| Formula | Space group | Method | Bulk modulus B0 [GPa] | experiment |
|---|---|---|---|---|
| TlNaS₃ | Cm, No. 8 | r2SCAN+rVV10 | 24 | - |
| Ac3SnSe2 | C2/c | r2SCAN+rVV10 | 58 | - |
| Ti₄GeN₃ | P6₃/mmc, No. 194 | PBEsol | 226 | - |
| sodium octahydridotriborate | Pmn2₁, No. 31 | r2SCAN+rVV10 | 19 | - |
| ruthenium monophosphide | P2₁/c, No. 14 | r2SCAN | 209 | - |
| LaSeS | P21/c | r2SCAN+rVV10 | 74 | - |
| Dy3GaS6 | Cmc21 | r2SCAN | 71 | - |
| MoRbBr₃Cl₃ | Cm, No. 8 | r2SCAN+U+rVV10 | 14 | - |
| germanium oxide | I4̄3m, No. 217 | r2SCAN | 23 | GeO2 (rutile, P42/mnm): bulk modulus 257.6 GPa (ultrasonics) |
| alpha-VIr | Cmmm | PBEsol | 301 | - |
| nickel | - | r2SCAN | 219 | bulk modulus 177 GPa (fcc) |
| LuNiGa2 | Cmcm | r2SCAN | 112 | - |
| SnCr₄Se₈ | F4̄3m, No. 216 | r2SCAN | 51 | - |
| CrMoO4 | C2/m | r2SCAN+U | 153 | - |
| Zr2Zn2In | Cmmm | r2SCAN | 110 | - |
| beta-monocalcium silicate | P1̄, No. 2 | r2SCAN | 103 | CaSiO3 (cubic perovskite, Pm-3m): bulk modulus 236 GPa (300 K, isothermal, compression) |
| perovskite GaTbO₃ | - | r2SCAN+U | 202 | - |
| rutile TiO2 | P42/mnm | r2SCAN+rVV10 | 241 | bulk modulus 206 GPa (rutile) |
| tetragonal lanthanum orthovanadate | - | r2SCAN | 115 | LaVO4 (I41/amd): bulk modulus 93 GPa (nanostructure, high-pressure XRD) |
| Gd3NSe3 | Pnma | r2SCAN | 61 | - |
| Zn₄Ba₃ | Immm, No. 71 | r2SCAN | 19 | - |
| Sr₂MnO₆H₆ | P2₁/c, No. 14 | r2SCAN+U | 55 | - |
| CdHg₂MgS₄ | I4̄2m, No. 121 | r2SCAN+rVV10 | 62 | - |
| Li2Mn3O7 | P-1 | r2SCAN | 100 | - |
| Mg₃SeS₂ | Cc, No. 9 | r2SCAN+rVV10 | 57 | - |
| Ac₅GeTe₄ | I4/m, No. 87 | PBEsol | 56 | - |
| Zn₃Ag₂Ba | P6/mmm, No. 191 | r2SCAN | 58 | - |
| Be₂Pt₃Li | P4/mmm, No. 123 | r2SCAN | 178 | - |
| Ni₃Fe₅Y₂B₂ | P6mm, No. 183 | r2SCAN | 152 | - |
| CaLaSi4 | I-4m2 | r2SCAN | 73 | - |
| Ga₂₇As₂₅N₂ | P1, No. 1 | r2SCAN | 76 | - |
| SnSiTe₃ | C2/m, No. 12 | r2SCAN+rVV10 | 22 | - |